Pt<sub>4</sub>RbP (P-1, #2) (spin-unpolarized) was studied in r²SCAN, where its V/N equals 27 A^3/atom.
Within r²SCAN+rVV10, ThCl<sub>2</sub>F<sub>2</sub> (I4/m, #87) is found to have a V/N of 23 A^3/atom.
Experimentally, MnSe (P63mc) has a volume of 24.70 Å³/atom (diffraction). MnSe (P4/nmm) was studied in HSE06, where its V/N equals 27 A^3/atom.
Within r²SCAN+rVV10, H<sub>6</sub>O<sub>2</sub>LiAl<sub>3</sub>F<sub>12</sub> (R-3m, #166) is found to have a V/N of 10 A^3/atom.
Tc<sub>2</sub>Cu<sub>3</sub>LiO<sub>6</sub> (P-1, #2) was studied in r²SCAN+rVV10, where its V/N equals 11 A^3/atom.
Ni<sub>4</sub>CoMn<sub>4</sub>Mg (R-3m, #166) was studied in r²SCAN, where its V/N equals 12 A^3/atom.
Within r²SCAN+U+rVV10, BaMn2O4 (Ama2) is found to have a V/N of 13 A^3/atom.
Within HSE06, HfSrO<sub>3</sub> (R-3c, #167) is found to have a V/N of 14 A^3/atom.
Within r²SCAN, double perovskite RuErBa<sub>2</sub>O<sub>6</sub> is found to have a V/N of 14 A^3/atom.
Within r²SCAN0, CaPbF6 (Fm-3m) is found to have a V/N of 20 A^3/atom.
AlOs<sub>2</sub>Re<sub>2</sub>V<sub>3</sub> (R-3m, #166) was studied in r²SCAN, where its V/N equals 14 A^3/atom.
Within r²SCAN+rVV10, LiPbF3 (R-3c) is found to have a V/N of 12 A^3/atom.
Within r²SCAN, CsNiC<sub>3</sub>N<sub>3</sub> (C2, #5) is found to have a V/N of 22 A^3/atom.
Within r²SCAN+U, VAlBeO<sub>4</sub> (Cmcm, #63) is found to have a V/N of 9 A^3/atom.
Within r²SCAN, MgZn2(SO4)3 (I-4) is found to have a V/N of 16 A^3/atom.
Within r²SCAN+rVV10, Ge3Mo4S11 (P3) is found to have a V/N of 21 A^3/atom.
As measured, Y2S3 (P21/m) has a volume of 23.57 Å³/atom (293 K, diffraction). Within r²SCAN, Y<sub>2</sub>S<sub>3</sub> (Fddd, #70) is found to have a V/N of 26 A^3/atom.
Within r²SCAN, NaSbN<sub>2</sub> (R-3m, #166) is found to have a V/N of 12 A^3/atom.
FeNa<sub>2</sub>Cl<sub>4</sub> (Pbam, #55) was studied in r²SCAN+U, where its V/N equals 22 A^3/atom.
PtIr<sub>3</sub>Gd<sub>2</sub> (R-3m, #166) was studied in r²SCAN, where its V/N equals 18 A^3/atom.
Ba<sub>2</sub>PBr (R-3m, #166) was studied in r²SCAN+rVV10, where its V/N equals 37 A^3/atom.
CsNbBr6 (C2/c) was studied in r²SCAN+rVV10, where its V/N equals 32 A^3/atom.
Mo<sub>2</sub>MnLiO<sub>8</sub> (P1, #1) was studied in r²SCAN+U, where its V/N equals 11 A^3/atom.
BiBa<sub>3</sub>O<sub>3</sub>Br<sub>3</sub> (Pnma, #62) was studied in r²SCAN+rVV10, where its V/N equals 27 A^3/atom.